[HISS] indium orthotantalate (space group Cmmm, no. 65), at the lattice parameters of GaTaO4 (remark: without LO-TO splitting): highest phonon wavenumber at q = 0 (without LO–TO splitting) = 1006 cm-1; vs measured: unstrained InTaO4 (P2/c): highest zone-centre phonon = 829 cm⁻¹ (powder, Raman scattering)